First-principles data

Calculations on MoTeSe in P31c with HSE yield a calculated band gap of 1.40 eV.
Calculations on a (111)-oriented orthorhombic Ta2TcB2 surface in Cmmm, no. 65 with RPBE (remark: on (111), next to Ta and Tc) yield a barrier to splitting adsorbed N2 in RPBE of 0.67 eV and a transition-state energy for splitting N2 in RPBE of 0.05 eV.
Calculations on a (010)-oriented orthorhombic Mo2BC surface in Cmcm, no. 63 with r²SCAN (remark: on (010), C next to Mo, H to C and Mo) yield a barrier to splitting gaseous CH4 in r2SCAN of 0.84 eV, a barrier to splitting adsorbed CH4 in r2SCAN of 0.93 eV and a transition-state energy for splitting CH4 in r2SCAN of 0.84 eV.
With r²SCAN, we obtain for cubic Pd15Te4 in P213, no. 198 a calculated band gap of 0.00 eV.
With r²SCAN, we obtain for orthorhombic Fe3(BO3)2 in Pnnm, no. 58 an energy of formation of -1.86 eV/atom.
Calculations on PbMg24Zn7O32 in Pm-3m with r²SCAN yield a volume of 9.8 Å³/atom.
Calculations on a (110)-oriented tetragonal CuAlSn2As4 surface in I-42m, no. 121 with r²SCAN yield a surface energy of 0.80 J/m2.
With the study of doping limits (r2SCAN+rVV10, against HSE06's band edges), we obtain for trigonal HfSeS in P-3m1, no. 164 a n-type doping limit below the conduction-band bottom of -0.85 eV.
Calculations on a (110)-oriented monoclinic Hg2Zn2Se3S surface in C2, no. 5 with r2SCAN+rVV10 yield a surface energy of 0.44 J/m2.
Calculations on tetragonal V2W13MoSnAs in I4mm, no. 107 with r²SCAN (remark: the magnetic order is undecided) yield a largest atomic moment of 0.46 μB, a magnetisation of 0.00 T, a size of the spin polarisation at Fermi level of 0.00 % and a lead of parallel spins over the best other order of -0.3 meV per magnetic atom.
With DD-r2SCANH with spin-orbit coupling, we obtain for CuGa4As3S2 in I-4m2 an excess of the least direct gap over the band gap by DD-r2SCANH of 0.00 eV.
Calculations on monoclinic Al2Si2O7 in C2/c, no. 15 with r²SCAN yield a density of 3.19 g/cm³, an energy above competing phases of 8 meV/atom and a cohesive energy of 6.46 eV/atom. Experiment gives Al2Si2O7 (metakaolinite) a density of 2.6 g/cm³ (298 K).
Calculations on tetragonal Li2Ni2B in P4/mbm, no. 127 (face: (0 0 1)) with r²SCAN (remark: with most of the surface rearranged) yield a mean surface energy of the equilibrium shape of 1.24 J/m², a share of the equilibrium shape on its main form of face of 49 %, a flatness of the equilibrium shape of 2.26, an elongation of the equilibrium shape of 1, a sphericity of the equilibrium shape of 0.84 and a formation energy of a 5 nm particle of -0.070 eV per atom.
With r²SCAN, we obtain for orthorhombic Ag3As2O7 in Pnma, no. 62 an energy of formation of -0.84 eV/atom.
With HSE, we obtain for tetragonal LaCuOSe in P4/nmm, no. 129 an energy of formation of -2.20 eV/atom.
With HSE, we obtain for tetragonal Cu2RhSiSe4 in I-42m, no. 121 a largest atomic moment of 1.67 μB, a magnetisation of 0.00 T and a lead of parallel spins over the best other order of -92 meV per magnetic atom.
With r²SCAN, we obtain for a (0001)-oriented kagome Fe3Sn2 surface a surface energy of 0.94 J/m2.
With r²SCAN, we obtain for Sc15Zr21B4C36 in P4/mmm an energy of formation of -0.78 eV/atom.
With r²SCAN, we obtain for hexagonal Sr2Cu3TaO6 in P63/mcm, no. 193 a bulk modulus of 97 GPa.
Calculations on CuGa3P2Se2 in P-4m2 with r²SCAN yield an electronic permittivity by r2SCAN of 9.42.
Calculations on tetragonal AgPdIn2Te4 in I-42m, no. 121 with r2SCAN+rVV10 yield a volume of 32.1 Å³/atom.
Calculations on the (100) surface of Ga2IrO6 in Pnnm with r²SCAN yield a work function of 7.04 eV.
Calculations on orthorhombic KGdH4 in Pnma, no. 62 with r²SCAN yield an energy above competing phases of 12 meV/atom.
Calculations on trigonal Cs2Sc9Te12 in P-31m, no. 162 with r²SCAN yield a density of 4.94 g/cm³, an energy above competing phases of 4 meV/atom, a cohesive energy of 4.25 eV/atom and a states at Fermi level of 0.23 per eV per atom.
With r2SCAN+rVV10, we obtain for triclinic Na8Au2Te5Br2Cl28 in P-1, no. 2 an energy of formation of -1.19 eV/atom.
Calculations on rhombohedral ScBe4C2N in R3m, no. 160 with r²SCAN yield a shear modulus of 200 GPa and a Young's modulus of 451 GPa.
With r²SCAN, we obtain for triclinic Sr2CoMnSi2O10 in P-1, no. 2 a net moment of 0.00 μB/atom.
Calculations on hexagonal BAs in P63mc, no. 186 with HSE yield a calculated band gap of 1.90 eV. In the lab, BAs (zincblende, F-43m) shows a band gap of 1.83 eV (single crystal, UV-Vis transmission).
Calculations on TlCa6La6Ga17O6S36 in P1 with HSE yield a net moment of 0.00 μB/atom.
Calculations on hexagonal Mg2Sn3O8 in P63mc, no. 186 with the study of doping limits (r2SCAN, against HSE06's band edges) yield a n-type doping limit below the conduction-band bottom of -0.27 eV, a p-type doping limit above the valence-band top of 2.08 eV and a lower doping limit of -0.27 eV.
Calculations on Cs2CuNbOTe3 in P21/c with r²SCAN yield a volume of 37.0 Å³/atom.
Calculations on rhombohedral LaPd5Sb in R-3, no. 148 with r²SCAN yield an energy of formation of -0.69 eV/atom.